| compound | symmetry | case | experiment | theory | result |
|---|---|---|---|---|---|
| (11-20)-oriented CuPt-type GaInAs2 surface | - | 8.3 Å slab | - | RPBE | electron affinity 3.5 eV |
| cinnabar CdTe | P3121 | - | CdTe (F-43m): volume = 34.01 Å³/atom (diffraction) | PET-OMat-S (machine-learned potential) | volume 32 Å³/atom |